{"compound": "Li2MgTl", "space_group": "Fm-3m", "method": "DFT (PBE)", "crystal density [g/cm^3]": 5.17, "energy relative to competing phases [meV per atom]": 13, "cohesive energy [eV per atom]": 1.88, "DOS(E_F) [per eV per atom]": 0.32}
{"compound": "Ta3Ni3BP2", "space_group": "P-62m", "method": "DFT (PBE)", "mean atomic volume [Å³ per atom]": 12.5}
{"compound": "MgAl2GeO6", "space_group": "R3", "method": "HSE06 hybrid DFT", "theoretical E_gap [eV]": 6.41}
{"compound": "La2Sc3Ta4N11", "space_group": "C2/m, No. 12", "method": "DFT (PBE)", "net magnetization [μB per atom]": 0.00}
{"compound": "K2HgBr4", "space_group": "Pbam", "method": "r2SCAN+rVV10", "net magnetization [μB per atom]": 0.00}
{"compound": "Li2BeTeBr2", "space_group": "P6_3mc, No. 186", "method": "HSE06 hybrid DFT", "theoretical minimum direct energy gap [eV]": 4.03}
{"compound": "Y2Cu9Al8", "space_group": "R-3m, No. 166", "method": "DFT (PBE)", "heat of formation [eV per atom]": -0.35}
{"compound": "NiCr2O4", "space_group": "I41/amd", "method": "PBE+U", "largest atom-resolved magnetic moment [μB]": 2.48, "saturation magnetic polarisation J_s [T]": 0.62, "energy gain of the FM state over the most stable alternative spin configuration [meV per magnetic atom]": -42, "measured": "net moment = 0.0429 μB/atom; NiCr2O4 (Fddd): ordered moment = 1.83 μB (for Ni, 2 K, neutron powder diffraction)"}
{"compound": "HgP2", "space_group": "P63mc", "method": "optB86b-vdW", "heat of formation [eV per atom]": 0.03}
{"compound": "YGeNbO6", "space_group": "P312, No. 149", "method": "r2SCAN meta-GGA", "modulus of elasticity in shear [GPa]": 75, "elastic modulus [GPa]": 196}
{"compound": "Rb3P", "space_group": "P63/m", "method": "r2SCAN meta-GGA", "mean atomic volume [Å³ per atom]": 47.6}
{"compound": "Sr(BF4)F", "space_group": "P2_1, No. 4", "method": "HSE06 hybrid DFT", "theoretical minimum direct energy gap [eV]": 9.31}
{"compound": "KCaBi", "space_group": "P4/nmm, No. 129", "system": "start: HSE06", "method": "G₀W₀@HSE06", "minimum direct energy gap E_g from HSE06-based G₀W₀ [eV]": 2.08, "smallest vertical gap relative to the band gap E_g, both from HSE06-based G₀W₀ [eV]": 0.12}
{"compound": "RaSrHfO4", "space_group": "C2/m", "method": "r2SCAN meta-GGA", "heat of formation [eV per atom]": -3.34}
{"compound": "La2PdSe4", "space_group": "P21/c", "method": "r2SCAN+rVV10", "mean atomic volume [Å³ per atom]": 25.1}
{"compound": "NiIBr", "space_group": "P6_3mc, No. 186", "method": "r2SCAN+rVV10", "crystal density [g/cm^3]": 5.60, "energy relative to competing phases [meV per atom]": 25, "cohesive energy [eV per atom]": 3.11}
{"compound": "Sr2P2S6", "space_group": "P2_1/c, No. 14", "method": "r2SCAN meta-GGA", "crystal density [g/cm^3]": 2.94, "cohesive energy [eV per atom]": 4.13}
{"compound": "Sr2AsF", "space_group": "P4/nmm, No. 129", "method": "r2SCAN meta-GGA", "net magnetization [μB per atom]": 0.00}
{"compound": "HBr2", "space_group": "P21/c", "method": "r2SCAN+rVV10", "net magnetization [μB per atom]": 0.00}
{"compound": "AgBaF4", "space_group": "I4/mcm, No. 140", "method": "DFT (PBE)", "mean atomic volume [Å³ per atom]": 18.4}
{"compound": "ZrIrSb", "space_group": "F-43m", "method": "r2SCAN meta-GGA", "heat of formation [eV per atom]": -1.11}
{"compound": "Rb2Ba2O3", "space_group": "C2/m, No. 12", "method": "HSE06 hybrid DFT", "theoretical E_gap [eV]": 2.05}
{"compound": "La2Ni2I", "space_group": "P6_3/mmc, No. 194", "method": "r2SCAN+rVV10", "net magnetization [μB per atom]": 0.00}
{"compound": "RbCrH4", "space_group": "P-62m", "method": "r2SCAN meta-GGA", "net magnetization [μB per atom]": 0.00}